## Mn₃Ge (Pm3̄n)
PBEsol results
ρ_calc: 8.846 g cm⁻³
mean distance to the closest neighbouring atom: 2.299 Å
lattice parameter a: 4.467 Å
mean distance d_avg of the 14 nearest atoms from the Mn site: 2.596 Å

## Si₂H₁₂B₂N₂ (P2₁/c)
r²SCAN+rVV10 results
ρ_calc: 1.196 g cm⁻³
mean distance to the closest neighbouring atom: 1.243 Å
lattice parameter a: 4.450 Å
length of lattice vector b: 7.451 Å
c lattice constant: 10.72 Å
interaxial angle β in the conventional cell: 112.9 °

## Nb₅MoSi₂ (P4̄m2)
PBEsol results
ρ_calc: 8.083 g cm⁻³
mean distance to the closest neighbouring atom: 2.571 Å
lattice parameter a: 5.019 Å
c lattice constant: 5.028 Å
mean distance d_avg of the 14 nearest atoms from the Nb site: 2.919 Å

## C2H3AgClN (P21/m)
r²SCAN+D3(BJ) results
ρ_calc: 2.935 g cm⁻³
mean distance to the closest neighbouring atom: 1.386 Å
lattice parameter a: 3.751 Å
length of lattice vector b: 6.184 Å
c lattice constant: 9.057 Å
interaxial angle β in the conventional cell: 96.73 °

## W₂Cu (P6₃/mmc)
r2SCAN results
ρ_calc: 16.51 g cm⁻³
mean distance to the closest neighbouring atom: 2.556 Å
lattice parameter a: 4.357 Å
c lattice constant: 5.275 Å
mean first-shell distance ⟨R⟩ for the W site: 2.869 Å

## CaBr₂ (R3̄m)
r²SCAN+rVV10 results
ρ_calc: 3.425 g cm⁻³
mean distance to the closest neighbouring atom: 2.899 Å
lattice parameter a: 4.235 Å
c lattice constant: 37.44 Å
mean distance d_avg of the 6 nearest atoms from the Ca site: 2.900 Å
expt.: CaBr2 (Pnnm): density = 3.3 g/cm³ (298 K)

## ZrRu₂N (P4/nmm)
PBEsol results
ρ_calc: 9.875 g cm⁻³
mean distance to the closest neighbouring atom: 2.255 Å
lattice parameter a: 3.153 Å
c lattice constant: 10.40 Å
mean first-shell distance ⟨R⟩ for the Ru site: 2.545 Å

## GeTiO3 (P4mm)
HSE06 results
ρ_calc: 4.370 g cm⁻³
mean distance to the closest neighbouring atom: 1.896 Å
lattice parameter a: 3.722 Å
c lattice constant: 4.623 Å
mean distance d_avg of the 5 nearest atoms from the Ti site: 1.912 Å

## Na2TlInI4 (Imma)
HSE06 results
ρ_calc: 4.614 g cm⁻³
mean distance to the closest neighbouring atom: 3.343 Å
lattice parameter a: 9.614 Å
length of lattice vector b: 9.612 Å
c lattice constant: 13.60 Å
mean distance d_avg of the 6 nearest atoms from the I site: 3.403 Å

## CsTaCl₆ (F4̄3m)
HSE06 results
ρ_calc: 2.923 g cm⁻³
mean distance to the closest neighbouring atom: 2.532 Å
mean distance d_avg of the 6 nearest atoms from the Ta site: 2.356 Å

## O3-NaTiO₂ (R3̄m)
r2SCAN results
ρ_calc: 4.088 g cm⁻³
mean distance to the closest neighbouring atom: 2.133 Å
lattice parameter a: 2.975 Å
c lattice constant: 16.36 Å
mean distance d_avg of the 6 nearest atoms from the Ti site: 2.067 Å
expt.: a = 3.045, c = 16.262 Å (295 K, powder diffraction)

## Li₄Sn₂S₅O (Cm)
HSE06 results
ρ_calc: 3.069 g cm⁻³
mean distance to the closest neighbouring atom: 2.256 Å
lattice parameter a: 6.593 Å
length of lattice vector b: 11.78 Å
c lattice constant: 6.591 Å
interaxial angle β in the conventional cell: 111.0 °